DFT results

At the HSE06@PBE level, LaYAl2O6 (space group P4/mmm) shows a theoretical minimum direct band gap of 5.029 eV. According to HSE06@PBE, AsGaY2N4 (space group Pm) has a theoretical minimum direct band gap of 1.304 eV. According to GW (G₀W₀@PBE), PbGeSSe (space group Pmc2_1) ((010)-plane biaxial strain: -1%) has a theoretical minimum direct band gap of 1.140 eV. According to GW (G₀W₀@PBE), zincblende boron phosphide (space group F-43m) ((001) in-plane biaxial strain of +3%, no out-of-plane cell relaxation) has a theoretical minimum direct band gap of 3.971 eV. Experimentally, BP (F-43m) has a smallest direct gap of 4.25 eV (film, photo- and electroreflectance). At the GW (G₀W₀@PBEsol) level, CsRbO (space group F-43m) ((001)-plane biaxial strain: -0.5%) shows a theoretical minimum direct band gap of 3.377 eV. According to HSE06@PBE, Ge3Si3N8 (space group C2) ((001)-plane biaxial strain: -3%) has a theoretical minimum direct band gap of 4.723 eV. According to PBE0@PBE, Si2N2O (space group Cmc21) (+2.4% biaxial strain in the (010) plane, other dimensions held) has a theoretical minimum direct band gap of 6.770 eV. According to vdW-DF-cx, beta-InSe (space group P63/mmc) has a theoretical minimum direct band gap of 0.273 eV. Measurements on it find a band gap of 1.27 eV (300 K, optical absorption).